Computed values

Crystal; Space group; Case; Theory; Remark; Result; experiment
Zn-Rh-Ga compound ZnRh₂Ga; Fm-3m, #225; -; PBEsol; -; "DOS within ~0.2 eV of E_F 0.277 states/eV per atom; average Fermi velocity 7.650 10⁵ m/s"; -
VZr₃Ti₂N₆ (vanadium zirconium titanium nitride); P-3m1, #164; -; vdW-DF-cx; doubtful: it includes the strain energy of another functional's geometry; E_form -2.03 eV per atom; -
Sr-Ti-Pt-In compound SrTiPt₂In; I-4m2, #119; -; PBEsol; -; K_0 107 GPa; -
B₄PAsSb₂; R3m, #160; uniaxial strain ε = -1% along [11-20]; DSH; -; calculated E_g^dir 1.994 eV; -
Ti-Nb-Mo compound TiNbMo₆; Amm2, #38; -; sX-LDA; -; DOS within ~0.2 eV of E_F 0.515 states/eV per atom; -
beta-Cu2HgI4; I-42m; -1.5% uniaxial strain along [001]; HSE06; -; "cell length a 6.206 Å; cell length c 12.43 Å; volumetric mass density 5.796 g/cc; mean nearest-neighbour (NN) spacing 2.671 Å; shortest I–X distance (X in the first shell) 2.644 Å; distance from I to its farthest first-shell neighbor 2.829 Å"; "unstrained Cu2HgI4 (tetragonal (red), I-42m): density = 6.116 g/cm³; unstrained Cu2HgI4 (β, I-42m): a = 6.08, c = 12.218 Å"
CaMg₂Sb₂ (calcium magnesium antimonide); P-3m1, #164; -; HSE06; -; calculated energy gap 1.32 eV; -
AgP₃O₆; P2/m, #10; -; PBEsol; without LO-TO splitting; highest optical phonon frequency at Γ 850 1/cm; -
Rb₂CrBr₄ (rubidium chromium bromide); I4/mmm, #139; -; PBEsol; -; magnetization M 0.57 μB/atom; -
HgGaS₂ (mercury gallium sulfide); I4/mcm, #140; using the InGaS₂ cell parameters; sX-LDA; -; calculated energy gap 0.00 eV; -
VO₂(R); -; -; r²SCAN; -; average volume per atom 9.7 Å^3/atom; volume = 9.77 Å³/atom (diffraction)
Ga₂Al₃N₃P₂; R3m, #160; -; HSE06; -; calculated energy gap 0.00 eV; -
ordered NbAs₀.₂₅P₀.₇₅; C2, #5; -; r²SCAN; -; DOS within ~0.2 eV of E_F 0.107 states/eV per atom; -
Rh3Zn; P4/mmm; -; HSE06; -; calculated energy gap 0.00 eV; -
KAs4O6I; P6/mmm; -; HSE06; -; average volume per atom 19.2 Å^3/atom; volume = 18.35 Å³/atom (diffraction)
InAl2PAs2; Imm2; -; GLLB-SC; -; calculated E_g^dir 2.763 eV; -
Ti₃Te (titanium telluride); Pm-3n, #223; -; PBEsol; -; E_form -0.41 eV per atom; -
CaReF₆ (calcium rhenium fluoride); R-3, #148; (11-20) plane strained biaxially by -2%; PET-OMat-S (machine-learned potential); without LO-TO splitting; highest optical phonon frequency at Γ 629 1/cm; -
Cu₂InSbO₆; R3, #146; -; LDA; doubtful: it includes the strain energy of another functional's geometry; E_form -1.30 eV per atom; -
Ti3Si; Pm-3n; on the lattice of V3Si; HISS; -; calculated energy gap 0.00 eV; -
thortveitite-type Sc₂Si₂O₇; -; -; evGW0@PBEsol; -; calculated energy gap 7.95 eV; -
full-Heusler MnCo₂Ge; -; -; r²SCAN; without LO-TO splitting; highest optical phonon frequency at Γ 283 1/cm; -
Y-Hf-Ag compound YHfAg₄; Cmmm, #65; -; HSE06; -; calculated energy gap 0.00 eV; -
CrIr3; P2/m; -; PBEsol+SOC; not the ground state; magnetization M 0.00 μB/atom; -
ordered Mg₀.₅Cd₀.₅S; R3m, #160; -; PET-MAD-S 1.6+D3(BJ) (machine-learned potential); -; average volume per atom 23.6 Å^3/atom; -
FeNi3S4; P-43m; -; optB88-vdW; -; magnetization M 0.06 μB/atom; -
CsInH₄ (cesium indium hydride); F-43m, #216; -; PET-OMAD-S (machine-learned potential); -; softest optical mode frequency at q = 0 (negative if unstable) -124.7 1/cm; -
CdIn₂S₄ (cadmium indium sulfide); I-42m, #121; -; TM; -; average volume per atom 25.0 Å^3/atom; CdIn2S4 (Fd-3m): volume = 22.48 Å³/atom (diffraction)
Cu4PtAl5; P4/mmm; -; r²SCAN; -; average volume per atom 13.3 Å^3/atom; -
La-Ag-Al compound LaAg₂Al₂; I4/mmm, #139; -; r²SCAN; -; electron-phonon resistivity at 300 K 18.5 μΩ-cm; -
NiRh₃Si₈ (nickel rhodium silicide); Pm-3m, #221; -; PBEsol; -; average volume per atom 14.4 Å^3/atom; -
V3Mo5; P4/mmm; -1% biaxial strain in the (001) plane; SG4; -; average volume per atom 14.2 Å^3/atom; -